{"compound": "antifluorite lithium oxide", "method": "PBE+D3(BJ)", "volume [Å3/atom]": 7.9, "experiment": "volume 8.22 Å³/atom (diffraction)"}
{"compound": "diamond (carbon)", "system": "(001) in-plane biaxial strain of -2%", "method": "AIREBO (force field)", "volume [Å3/atom]": 5.4, "experiment": "unstrained C (Fd-3m): volume 5.67 Å³/atom (293 K, diffraction)"}
{"compound": "trigonal GaBP2", "space_group": "P3m1", "method": "DFT-PBE", "volume [Å3/atom]": 16.1}
{"compound": "cubic hafnium dibromide", "space_group": "Fm-3m", "method": "DFT-PBEsol", "volume [Å3/atom]": 23.1}
{"compound": "CuY", "space_group": "Pm-3m", "method": "PET-OMat-S (machine-learned potential)", "volume [Å3/atom]": 20.9}
{"compound": "rock-salt niobium carbide", "space_group": "Fm-3m", "method": "DFT-PBEsol", "volume [Å3/atom]": 11.0, "experiment": "volume 11.16 Å³/atom (diffraction)"}
{"compound": "K3Li", "space_group": "Fm-3m", "method": "PET-OMAD-S (machine-learned potential)", "volume [Å3/atom]": 56.2}
{"compound": "rhombohedral ZnInAlO4", "space_group": "R3m", "method": "RPBE", "volume [Å3/atom]": 12.0}
{"compound": "rhombohedral sodium azide", "system": "(0001) in-plane biaxial strain of +0.8%", "method": "DFT-PBEsol", "volume [Å3/atom]": 14.7}
{"compound": "trigonal Ta2Ag", "space_group": "P-3m1", "method": "DFT-PBEsol", "volume [Å3/atom]": 17.5}
{"compound": "cubic Laves phase LaNi2", "method": "DFT-r2SCAN", "volume [Å3/atom]": 16.3, "experiment": "volume 16.80 Å³/atom (diffraction)"}
{"compound": "tetragonal Nb2Si2C3", "space_group": "I4/mmm", "method": "DFT-PBE", "volume [Å3/atom]": 11.6}
{"compound": "zinc-blende GaP", "space_group": "F-43m", "method": "PET-MAD-S 1.6 (machine-learned potential)", "volume [Å3/atom]": 20.2, "experiment": "volume 20.24 Å³/atom (diffraction)"}
{"compound": "zinc-blende mercury selenide", "method": "DFT-PBE", "volume [Å3/atom]": 31.0, "experiment": "volume 28.15 Å³/atom (diffraction)"}
{"compound": "delafossite AgInO2", "space_group": "R-3m", "system": "+0.5% biaxial strain in the (0001) plane", "method": "CHGNet 0.3.0 (machine-learned potential)", "volume [Å3/atom]": 15.6, "experiment": "unstrained AgInO2 (R-3m): volume 14.63 Å³/atom (diffraction)"}
{"compound": "NaCl-type lanthanum phosphide", "system": "-0.75% strain applied along the [001] axis", "method": "MACE-MPA-0 (machine-learned potential)", "volume [Å3/atom]": 27.6, "experiment": "unstrained LaP (Fm-3m): volume 27.18 Å³/atom (diffraction)"}